Task: estimate the GGA-PBE result for TiNiCu (I4mm, tetragonal).
Answer: density of states within about 0.2 eV of the Fermi level 0.453 states/eV per atom and mean Fermi velocity 3.632 10⁵ m/s

Task: estimate the LDA result for BiSb3S3Te3 (Cm, monoclinic) (remark: doubtful: it includes the strain energy of another functional's geometry).
Answer: formation energy -0.2 eV/atom

Task: estimate the r²SCAN result for Fe4Pt4Ni3Pd (P1, triclinic) (remark: doubtful: it includes the strain energy of another functional's geometry).
Answer: energy of mixing from FePtNi and FePtPd in the Cm structure 6.863 meV/atom

Q: What does revPBE give for a neutral Li interstitial in CoGa2O4 (Fd-3m) (28-atom cell, from the pure elements) (remark: doubtful: it includes the strain energy of another functional's geometry)?
A: The formation energy is 0.4 eV.

Q: What does PBE+D3(BJ) give for WMoS3Te (P3m1, trigonal) (-1.5% biaxial strain in the (0001) plane, indexed on the ordered cell)?
A: The lattice constant a is 3.186 Å and the lattice constant c is 12.53 Å.

Task: estimate the r²SCAN result for Ni2P (P-62m, hexagonal).
Answer: density of states within about 0.4 eV of the Fermi level 0.493 states/eV per atom

Task: estimate the GGA-PBE result for a neutral P antisite on the Ga site (PGa) in InGaPAs (I2_12_12_1, orthorhombic) (periodic cell with 32 atoms).
Answer: mean outward shift of the defect site's first shell of neighbours -0.019 Å and largest shift of a host atom 0.070 Å

Task: estimate the GGA-PBE result for the (11-20) facet of Ga5P3As2 (R3m, rhombohedral) (film thickness 5.9 Å).
Answer: ionization potential 5.2 eV

Task: estimate the LDA result for a substitutional Pb impurity at the In site (PbIn) in GaInN2 (P3m1, trigonal) (substitution level 1/9).
Answer: lattice constant a 3.327 Å, lattice constant c 5.492 Å, mean distance from the doped site to its 4 nearest neighbours 2.180 Å and change in volume per atom 1.237 %

Task: estimate the PBE+rVV10L result for Pb substituting for Mo in WMoGeSi3 (P4mm) (1 in 4) (remark: doubtful: it includes the strain energy of another functional's geometry).
Answer: substitution energy 7.4 eV

Task: estimate the r²SCAN result for a neutral O vacancy (site 1 of 6) in MgCd2Zn3O6 (Cm) (36-atom cell, from the pure elements).
Answer: formation energy 2.6 eV

Task: estimate the PET-OMAD-S (machine-learned potential) result for Y2C electride (R-3m).
Answer: volume 22 Å³/atom
Measurements on Y2C (R-3m) find a volume of 22.71 Å³/atom (diffraction).

Task: estimate the GGA-PBEsol result for a neutral Ti antisite on the Li site (TiLi) in Li2TiO3 (Immm, orthorhombic) (30-atom host supercell, chemical potentials taken from the elemental phases).
Answer: formation energy -0.6 eV

Q: What does GGA-PBE give for Mg2SnGeN4 (Pc, monoclinic)?
A: The hole mass (harmonic mean over directions) is 0.515 m_e.

Task: estimate the GGA-PBEsol result for the (110) facet of TaWMo2 (Fm-3m, cubic) (film thickness 4.5 Å).
Answer: surface energy 3.1 J/m2

Task: estimate the GGA-PBEsol result for the (110) facet of YSc4N5 (I4/mmm, tetragonal) (film thickness 6.9 Å).
Answer: density of states within about 0.2 eV of the Fermi level 0.017 states/eV per atom

Task: estimate the HSE06 result for the (11-20) facet of SrCdSnH2 (P3m1, trigonal) (film thickness 14.2 Å).
Answer: ionization potential 4.3 eV

Q: What does BLYP give for the (110) facet of Fe3MnPtNi (P4mm, tetragonal) (film thickness 5.4 Å)?
A: The density of states within about 0.2 eV of the Fermi level is 1.154 states/eV per atom, the spin polarisation near the Fermi level is -48.23 % and the largest spin moment on one atom is 3.785 μB.

Q: What does revPBE give for Al4P2AsSb (R3m) (remark: doubtful: it includes the strain energy of another functional's geometry)?
A: The formation energy is -0.4 eV/atom.

Task: estimate the GGA-PBE result for neutral C at an interstitial site (C_i) in HfZr3N4 (I4/mmm, tetragonal) (periodic cell with 32 atoms).
Answer: largest shift of a host atom 1.406 Å

Q: What does GGA-PBE give for the (111) facet of antifluorite Li2S (Fm-3m, cubic) (film thickness 16.5 Å)?
A: The theoretical band gap is 3.6 eV.

Task: estimate the LDA result for the (100) surface of TaMn (Cmmm) (11.1 Å film) (remark: doubtful: it includes the strain energy of another functional's geometry).
Answer: surface energy 3.1 J/m2

Q: What does r²SCAN give for D022 VAl3?
A: The mean Fermi velocity is 2.228 10⁵ m/s.

Q: What does GGA-PBE give for the (11-20) surface of WC-type NbN (P-6m2) (8.8 Å film)?
A: The work function is 4.1 eV.
Experimentally, NbN (phase not stated) has a work function of 3.92 eV.

Q: What does GGA-PBEsol give for the (11-20) facet of α-LiGaO2 (R-3m, rhombohedral) (film thickness 8.7 Å)?
A: The mean distance to the nearest neighbour is 1.948 Å, the distance between the film's outermost nuclei is 7.295 Å and the shortest distance between two atoms is 1.833 Å.

Task: estimate the LDA result for the (001) surface of ZrS (P4/nmm) (16.1 Å film).
Answer: work function 3.6 eV

Task: estimate the GGA-PBEsol result for the (11-20) facet of TaNbC2 (P-6m2, hexagonal) (film thickness 5.5 Å).
Answer: density of states at the Fermi level 0.261 states/eV per atom

Q: What does PET-OMat-S (machine-learned potential) give for IrNiSi2 (Pmn2_1, orthorhombic)?
A: The volume is 14 Å³/atom.

Q: What does PBE+D3 give for a substitutional Ge impurity at the Ga site (GeGa) (site 1 of 2) in InGa2As3 (P2_1, monoclinic) (substitution level 1/8) (remark: doubtful: it includes the strain energy of another functional's geometry)?
A: The substitution energy is 1.0 eV.

Task: estimate the PET-OMat-S (machine-learned potential) result for Ge2Sn3SiN8 (Cm, monoclinic).
Answer: shear modulus (Hill average) 123.6 GPa, Young's modulus (Hill average) 302.1 GPa, highest zone-centre vibration of the computed cell 799.3 cm⁻¹ and energy of mixing from GeSi2N4 and GeSn2N4 in the R3m structure 57.44 meV/atom

Q: What does GGA-PBE give for the (110) facet of ZrTiSi4 (F222, orthorhombic) (film thickness 6.4 Å)?
A: The density of states within about 0.2 eV of the Fermi level is 0.530 states/eV per atom.

Task: estimate the r²SCAN result for the (11-20) facet of LaCo2Ge (R-3m, rhombohedral) (film thickness 4.0 Å).
Answer: density of states within about 0.2 eV of the Fermi level 0.932 states/eV per atom